When YAlN2 (space group P3m1) (+3% biaxial strain in the (0001) plane) is calculated with DFT (PBEsol), the cell volume per atom is 14.4 Å³/atom.

We ran DFT (LDA) on tetragonal SrCaF₄ (space group P4/mmm, tetragonal) and found that its cell volume per atom is 13.8 Å³/atom.

We ran revPBE on hexagonal HfNbN₂ (space group P-6m2, hexagonal) and found that its cell volume per atom is 11.4 Å³/atom.

When rhombohedral InAlP₂ (space group R-3m, rhombohedral) is calculated with MACE-MPA-0 (machine-learned potential), the cell volume per atom is 18.6 Å³/atom.

When Heusler HfPd2Al (space group Fm-3m) is calculated with DFT (r2SCAN), the cell volume per atom is 16.3 Å³/atom.

When half-Heusler TiPtGe (space group F-43m, cubic) (at 12 GPa) is calculated with DFT (PBEsol), the cell volume per atom is 16.2 Å³/atom.

When fluorite-type SrF₂ is calculated with DFT (LDA), the cell volume per atom is 15.2 Å³/atom. In the lab, it shows a volume of 16.26 Å³/atom (diffraction).

We ran DFT (LDA) on WC-type NbN and found that its cell volume per atom is 10.5 Å³/atom. Experiment gives NbN (P-6m2) a volume of 10.44 Å³/atom (diffraction).

When tetragonal Ga₂AlAs₃ (space group I-4m2, tetragonal) is calculated with DFT (PBEsol), the cell volume per atom is 22.8 Å³/atom.

We ran DFT (PBEsol) on cubic Sr₃NAs (space group Pm-3m, cubic) and found that its cell volume per atom is 25.8 Å³/atom.

We ran MACE-MPA-0 (machine-learned potential) on Pt2Si (space group I4/mmm) (remark: doubtful) and found that its cell volume per atom is 15.6 Å³/atom. When it is measured, the volume is 15.49 Å³/atom (diffraction).

When hexagonal TaP (space group P6₃/mmc, hexagonal) is calculated with DFT (r2SCAN), the cell volume per atom is 15.7 Å³/atom.

When B2 AuLu is calculated with AM05, the cell volume per atom is 20.8 Å³/atom. In experiments on it, the volume is 21.35 Å³/atom (diffraction).

When cubic ZnTe (space group F-43m, cubic) (-0.5% biaxial strain in the (001) plane) is calculated with PET-OMAD-S (machine-learned potential), the cell volume per atom is 27.9 Å³/atom. As measured, unstrained ZnTe (F-43m) has a volume of 28.08 Å³/atom (diffraction).

When VCl2 (space group Fm-3m) is calculated with DFT (PBE), the cell volume per atom is 20.2 Å³/atom.

When cubic Ca₂Si is calculated with RPBE, the cell volume per atom is 31.6 Å³/atom.

When tetragonal PbSiO₄ (space group I4₁md, tetragonal) is calculated with DFT (PBEsol), the cell volume per atom is 10.9 Å³/atom.

When zinc-blende ZnSe (space group F-43m) (+2.25% biaxial strain in the (001) plane) is calculated with PET-MAD-S 1.6 (machine-learned potential), the cell volume per atom is 23.2 Å³/atom. Measurements on unstrained ZnSe (F-43m) find a volume of 22.55 Å³/atom (diffraction).

We ran EAM (force field) on tetragonal WMo₃ (space group P4/mmm, tetragonal) and found that its cell volume per atom is 15.8 Å³/atom.

When rock-salt CdO (at 8 GPa) is calculated with DFT (PBE), the cell volume per atom is 13.0 Å³/atom. As measured, CdO (Fm-3m) at ambient pressure has a volume of 12.94 Å³/atom (diffraction).

When hexagonal ReB₂ (space group P6₃/mmc, hexagonal) (-0.5% uniaxial strain along [0001]) is calculated with DFT (r2SCAN), the cell volume per atom is 9.0 Å³/atom. When unstrained ReB2 (P63/mmc) is measured, the volume is 9.08 Å³/atom (diffraction).

When Ba (space group Fm-3m) is calculated with DFT (LDA), the cell volume per atom is 53.7 Å³/atom. Experimentally, Ba (Im-3m) has a volume of 62.50 Å³/atom (5 K, diffraction).

We ran DFT (LDA) on hcp Zn (space group P63/mmc) and found that its cell volume per atom is 13.3 Å³/atom. In the lab, Zn (P63/mmc) shows a volume of 15.21 Å³/atom (diffraction).

We ran PET-OMAD-S (machine-learned potential) on trigonal AlB₅N₆ (space group P31m, trigonal) and found that its cell volume per atom is 6.5 Å³/atom.

We ran DFT (PBEsol) on tetragonal AlBP₂ (space group P-4m2, tetragonal) and found that its cell volume per atom is 15.7 Å³/atom.

When rhombohedral AgNO₃ (space group R-3c, rhombohedral) is calculated with DFT (PBE), the cell volume per atom is 14.0 Å³/atom. Measurements on AgNO3 (Pbca) find a volume of 12.97 Å³/atom (diffraction).

We ran DFT (PBEsol) on tetragonal TiTaB₂ (space group P4/mmm, tetragonal) and found that its cell volume per atom is 11.6 Å³/atom.

We ran CHGNet 0.3.0 (machine-learned potential) on B2 LaAg and found that its cell volume per atom is 28.3 Å³/atom. In the lab, it shows a volume of 26.58 Å³/atom (diffraction).

When tetragonal Ga₂PN (space group P-4m2, tetragonal) is calculated with DFT (r2SCAN), the cell volume per atom is 15.5 Å³/atom.

We ran DFT (LDA) on rhombohedral CuScO₂ and found that its cell volume per atom is 12.1 Å³/atom. As measured, it has a volume of 12.75 Å³/atom (diffraction).

When c-BAs (-2.25% uniaxial strain along [110]) is calculated with optB88-vdW, the cell volume per atom is 13.9 Å³/atom. When unstrained BAs (F-43m) is measured, the volume is 13.63 Å³/atom (diffraction).

When cubic BN (at 16 GPa) is calculated with PET-MAD-S 1.6 (machine-learned potential), the cell volume per atom is 5.6 Å³/atom. Measurements on BN (F-43m) at ambient pressure find a volume of 5.91 Å³/atom (diffraction).